{"formula": "Bi2MgO4", "sg": "P4_2/mbc, #135", "xc": "r2SCAN+rVV10, with faces that a learned potential relaxed and DFT didn't", "nanoparticle formation energy ΔE_f at a size of 5 nm, using slab models relaxed only with a machine-learned interatomic potential [eV atom⁻¹]": -1.720}
{"formula": "Li2GeI4", "sg": "R-3m", "xc": "r2SCAN+rVV10", "cell volume per atom [Å³ per atom]": 33.4}
{"formula": "KCuSc2S4", "sg": "Cmcm, #63", "xc": "DFT-r2SCAN", "shear modulus [GPa]": 39, "Young's modulus [GPa]": 97}
{"formula": "FePd5", "sg": "Cmmm", "case": "(151) surface", "xc": "DFT-r2SCAN", "work function φ [eV]": 4.80}
{"formula": "cubic Co2NbSn", "case": "elements: metals", "xc": "DFT-r2SCAN", "minimum site-exchange energy of two unlike atoms [eV]": 0.79}
{"formula": "BeGaAsTe", "sg": "P222_1, #17", "case": "(201) slab", "xc": "r2SCAN+rVV10", "E_surf [J/m2]": 0.74}
{"formula": "Mn3WO6", "sg": "R-3, #148", "measured": "volume = 11.96 Å³/atom (diffraction)", "xc": "DFT-r2SCAN", "cell volume per atom [Å³ per atom]": 11.7}
{"formula": "Zr9N10", "sg": "P63/mmc", "xc": "DFT-r2SCAN", "shear modulus [GPa]": 122, "Young's modulus [GPa]": 312}
{"formula": "TlBa2NbO6", "sg": "R-3, #148", "xc": "DFT-HSE06", "computed min. direct gap [eV]": 3.97, "density [g/cc]": 7.50, "formation energy ΔE_cp relative to the most competing phases [meV atom⁻¹]": -26}
{"formula": "SrSc3HfInCON", "sg": "Cmcm, #63", "xc": "DFT-r2SCAN", "ΔE_f [eV atom⁻¹]": -1.54}
{"formula": "Sr3PoO6", "sg": "P21/c", "xc": "DFT-r2SCAN", "ΔE_f [eV atom⁻¹]": -2.33}
{"formula": "In2GaAlP4", "sg": "I-4, #82", "case": "Si dopant on a P site", "xc": "r2SCAN+rVV10, against HSE06's band edges", "trap depth of the deepest defect level, relative to the nearest band edge [eV]": 0.17, "donor transition level below the conduction band minimum [eV]": 2.25, "acceptor charge transition level referenced to the VBM [eV]": 0.17, "classical capture barrier [eV]": 7.66, "peak position of the acceptor luminescence band [eV]": 2.01}